When a nanosheet of As₂Br₂ClI₃ is calculated with PBE (remark: doubtful), the ionization potential is 6.45 eV.
We ran MACE-MPA-0 (machine-learned potential) on PbMgS2 (P3m1) and found that its C11 is 52.85 GPa, its C12 is 27.31 GPa, its C13 is 25.04 GPa, its C33 is 71.20 GPa and its C44 is -2.90 GPa.
We ran GFN1-xTB (tight binding) on SnGe₃C₄ (Pm, #6) and found that its volume per atom is 13.3 Å^3/atom.
When barium titanium tin oxide (Ba₂TiSnO₆) (P4/mmm, #123) (under biaxial strain of -2.25% in the (110) plane) is calculated with rigid-ion Morse (force field), the volume per atom is 13.0 Å^3/atom.
When FePtCoNi (Pmmm) is calculated with PBE, the net spin moment is 1.41 μB per atom. Measurements on FePtCoNi (alloy, Fm-3m) find a saturation moment per atom of 1.452 μB (50 K, isothermal magnetization).
When PdNiGeSi (Pm, #6) is calculated with r2SCAN, the DOS near E_F (about ±0.2 eV) is 0.257 states/eV per atom.
When TiPbCSn (P3m1, #156) (at a pressure of 1 GPa) is calculated with MACE-MPA-0 (machine-learned potential), the volume per atom is 21.1 Å^3/atom.
We ran optB88-vdW on PtSeTe (P3m1, #156) and found that its calculated energy band gap is 0.00 eV.